In experiments on unstrained V3Si (Pm-3n), the volume is 13.30 Å³/atom (diffraction).
Q: What does PBEsol give for A15 V3Si (space group Pm-3n) (-1% uniaxial strain along [110])?
A: The average volume per atom is 12.6 Å^3/atom.